Calculated properties

formula & symmetry & case & theory & remark & calculated minimum vertical band gap [eV] & lab value \\
\hline
Mg3Sb2 & P-3m1 & -0.8% uniaxial strain along [0001] & LDA & doubtful: the gap is so narrow that the bands may be crossed or inverted & 1.109 & - \\
ordered ZnS$_{0.5}$Te$_{0.5}$ & No. 156 & - & revPBE+U & - & 0.571 & - \\
Sn2S3Se & Ima2 & +1% biaxial strain in the (001) plane, other dimensions held & HSE06@PBE & - & 1.537 & - \\
Pb$_4$S$_2$SeTe & No. 6 & - & r2SCAN+rVV10 & - & 0.620 & - \\
CuPt-ordered GaAlAs2 & R3m & -0.75% uniaxial strain along [0001] & r2SCAN+rVV10 & - & 1.380 & - \\
indium monotelluride & - & two-dimensional structure, on the lattice of InSe & HSEsol & - & 2.538 & - \\
Al8AsP3Sb4 & R3m & - & revPBE & - & 0.471 & - \\
In$_4$GaAlN$_6$ & No. 8 & +2% uniaxial strain along [001], other dimensions held & HSE06@PBE & - & 1.217 & - \\
CaHfO$_2$F$_2$ & No. 160 & -0.8% uniaxial strain along [11-20] & GGA-PBE & - & 5.663 & - \\
stishovite (silica) & - & +1.5% uniaxial strain along [100] & r²SCAN & - & 5.990 & unstrained SiO2 (P42/mnm): optical gap = 8.75 eV (single crystal, 290 K, optical absorption threshold) \\
ordered Ge$_{0.25}$Si$_{0.75}$O$_2$ & No. 47 & at 5 GPa & GLLB-SC & - & 6.732 & - \\
LiCuBr$_2$ & - & two-dimensional structure, +0.5% uniaxial strain in its plane, at right angles to a shortest lattice vector & GGA-PBE & - & 2.306 & - \\
MgCd$_5$S$_3$Se$_3$ & No. 156 & -1.5% biaxial strain in the (0001) plane & GGA-PBE & - & 0.802 & - \\
SbSI & P21/m & -1% uniaxial strain along [100] & rev-vdW-DF2 & - & 1.427 & unstrained SbSI (phase not stated): smallest direct gap = 2.03 eV (thermoabsorption) \\
ordered Ge$_{0.5}$Si$_{0.5}$O$_2$ & No. 65 & on the lattice of TiSiO4 & GW (G0W0@PBE) & - & 4.789 & - \\
K$_4$ZnCSe & No. 160 & -3% biaxial strain in the (0001) plane & r²SCAN & - & 0.348 & - \\